DFT results

r2SCAN run on Cu4HfTe4 in P-43m finished: formation energy = -0.34 eV per atom
r2SCAN run on ordered Cd0.25Zn0.75O in P-43m finished: volume = 12.8 Å³/atom
r2SCAN run on Er5Ni3Al3Ge4 in Pmmn finished: volume = 17.9 Å³/atom [experiment: volume = 18.06 Å³/atom (295 K, diffraction)]
r2SCAN run on Gd2Cu2As3O in P21/m, temperature: 300 finished: four-phonon scattering rate of heat-carrying phonons normalized to their total rate at 300 K (Boltzmann equation, r2SCAN functional) = 9.6 %, mean free path above which phonons carry half of the heat at 300 K (Boltzmann transport, r²SCAN) = 16.5 nm
r2SCAN run on Bi5Rh2O12 in C2/m finished: magnetization M = 0.00 μB per atom
r2SCAN+rVV10 run on hexagonal FeGe in P6/mmm finished: formation energy = -0.01 eV per atom
Boltzmann equation in r2SCAN+rVV10 run on α-As2Te3 in C2/m finished: coherence fraction κC/(κP + κC) at 300 K from r2SCAN BTE calculations = 10.99 %, κph anisotropy ratio (max/min, 300 K, r2SCAN-BTE) = 3.99, minimum principal component of κph(300 K) from the BTE at the r²SCAN level = 0.53 W/m-K, mean fractional phonon linewidth at T = 300 K from r²SCAN Boltzmann transport calculations = 2.90 %, r2SCAN BTE lattice thermal conductivity at 300 K, averaged over x, y and z = 1.20 W/m-K [experiment: thermal conductivity = 2.5 W/(m K) (298 K)]
r2SCAN+U run on CaNdCoO4 in I4mm (remark: 4f moments left out) finished: magnetization M = 0.00 μB per atom
r2SCAN run on Ni7PtSi8 in P-1, (02-1) surface, no spin finished: surface energy = 1.86 J/m²
Boltzmann equation in PET-MAD, on a structure that the potential relaxed and DFT didn't run on AgGa3As2Se2 in P-4m2, temperature: 300, grain: 20 finished: orientationally averaged κph at T = 300 K from the BTE with MLIP force constants = 2.85 W/m-K, average lattice thermal conductivity without isotope scattering at 300 K from the Boltzmann transport equation with a machine-learned interatomic potential = 2.88 W/m-K, mean relative phonon linewidth at 300 K (BTE, machine-learning potential) = 2.17 %, coherence fraction κC/κL at 300 K (MLIP, BTE) = 3.86 %, Γ_4ph/Γ_total of heat-carrying modes (300 K, BTE, ML potential) = 19.2 %, MLIP-BTE mean free path Λ50 at 50% thermal conductivity accumulation at 300 K = 16.6 nm
r2SCAN run on Zn3Al2Te6 in R3 finished: formation energy = -0.56 eV per atom
Boltzmann equation in r2SCAN+U run on Ca6MnSc(BO3)6 in P-1 finished: mean relative phonon linewidth at 300 K (BTE, r2SCAN+U) = 9.69 %